According to r2SCAN, Co2BiO6 [P-31m] has a bulk elastic modulus of 127 GPa.
According to r2SCAN, WSnO4 [P213] has a bulk elastic modulus of 19 GPa. As measured, WSnO4 (P213) has a bulk modulus of 22.9 GPa (powder, synchrotron XRD in a diamond-anvil cell).
At the PBEsol level, Cr3InMn2Se8 [R-3m] shows a bulk elastic modulus of 69 GPa.
At the PBEsol level, Ag3TeSe4 [Cmmm] shows a bulk elastic modulus of 73 GPa.
At the r2SCAN+rVV10 level, MgHg3Te4 [P-43m] shows a bulk elastic modulus of 42 GPa.
At the r2SCAN level, Re2Fe2Ca3O12 [P1] shows a bulk elastic modulus of 154 GPa.
According to r2SCAN, Zn2Cu5Ge [I4/mmm] has a bulk elastic modulus of 138 GPa.
According to r2SCAN+rVV10, 3C-SiC [F-43m] has a bulk elastic modulus of 229 GPa. Measurements on it find a bulk modulus of 221 GPa (zinc-blende (B3, 3C), powder, 300 K, in situ synchrotron XRD).
According to r2SCAN, AlTi4C3 [P63/mmc] has a bulk elastic modulus of 183 GPa.
At the r2SCAN+rVV10 level, NaLiMgGe [F-43m] shows a bulk elastic modulus of 40 GPa.
According to r2SCAN, SnAg6Mg [Pmm2] has a bulk elastic modulus of 88 GPa.
According to r2SCAN, ScCuGe [P-62m] has a bulk elastic modulus of 114 GPa.
According to r2SCAN, Ag5Au4Sn [P-1] has a bulk elastic modulus of 114 GPa.
At the r2SCAN level, Ba2Mn2Bi2O [P63/mmc] shows a bulk elastic modulus of 42 GPa.
According to PBEsol, GaHfCu2 [P63/mmc] has a bulk elastic modulus of 150 GPa.
At the r2SCAN+D4 level, ZrAsTe [Immm] shows a bulk elastic modulus of 71 GPa.